Calculated properties

compound	space group	system	method	remark	bulk modulus B [GPa]	measured
layered lithium cobalt oxide	R-3m, No. 166	-	MACE-MPA-0 (machine-learned potential)	-	146	bulk modulus = 141 GPa (layered rhombohedral (O3), powder, 300 K, high-pressure synchrotron XRD)
iron	Fm-3m, No. 225	-	PBEsol	doubtful	316	Fe (bcc, Im-3m): bulk modulus = 169.8 GPa
Ni3Co3Cu2	P-4m2, No. 115	-	PET-OMat-S (machine-learned potential)	-	185	-
Hf2Zr3O10	R-3m	-	SevenNet-0+D3(BJ) (machine-learned potential)	-	235	-
ZrTaN2	P-6, No. 174	-	PET-MAD-S 1.6 (machine-learned potential)	-	241	-
Sc4ZnMgO8	F-43m, No. 216	-	SevenNet-l3i5 (machine-learned potential)	-	141	-
Ca5Cl2Br8	P4/n, No. 85	constrained to the Sr5Cl2Br8 lattice	PBEsol	-	16	-
ZrNbNi4Si4	Cmmm, No. 65	-	MACE-MPA-0 (machine-learned potential)	-	177	-
Ni5Si3	Cmmm, No. 65	-	PBE	-	202	-
Ti	Fm-3m	-	GFN1-xTB (tight binding)	-	153	Ti (hcp, P63/mmc): bulk modulus = 110 GPa
Zn2Y	Fd-3m, No. 227	-	MACE-MPA-0 (machine-learned potential)	-	64	-
NbHfC2	P4/mmm, No. 123	-	r2SCAN	-	282	-
YScGaN3	P3m1	-	PBE	-	179	-
NbV4Mo	F-43m	-	PET-OMAD-S (machine-learned potential)	-	188	-
Sn4S5Se3	Cm, No. 8	-	PET-OMAD-S+D3(BJ) (machine-learned potential)	-	43	-
NaLaOS	P4/nmm, No. 129	-	PBE	-	57	-
rock-salt yttrium nitride	Fm-3m, No. 225	-	PBE	-	160	-
GeSi8C	Imm2, No. 44	-	PBE	-	96	-
scandium nitride	Fm-3m, No. 225	constrained to the InN lattice	WC	-	126	ScN (Fm-3m): bulk modulus = 221 GPa (powder, synchrotron XRD in a diamond anvil cell to 53.9 GPa)
GaSc5N6	C2/m, No. 12	-	PET-MAD-S 1.6 (machine-learned potential)	-	205	-
CuGdYO4	Cmcm, No. 63	-	MACE-MPA-0 (machine-learned potential)	-	151	-
ZnHgSTe	R3m, No. 160	-	Stillinger-Weber (force field)	-	65	-
Ta2W3CN4	P-6m2	-	PET-OMat-S (machine-learned potential)	-	335	-
Al2NP	P-4m2, No. 115	-	PBEsol	-	118	-
SnGe	P63mc, No. 186	-	r2SCAN	-	55	-
TiSiC2	P3m1, No. 156	-	SevenNet-0 (machine-learned potential)	-	217	-
TiCo2MnO6	R3, No. 146	-	PET-OMat-S (machine-learned potential)	-	165	-
ZrTaSi2	P21/m	-	PET-OMat-S (machine-learned potential)	-	167	-
Pt3Pd2Ni2	R3m	-	MACE-MPA-0 (machine-learned potential)	-	206	-
In2S2Te	I41md	-	SevenNet-0 (machine-learned potential)	-	14	-
Sr4As2O	I4/mmm	-	PBE	-	47	-
manganese telluride	P63/mmc, No. 194	-	LDA	-	52	MnTe (F-43m): bulk modulus = 37 GPa (film, from Brillouin-scattering elastic constants)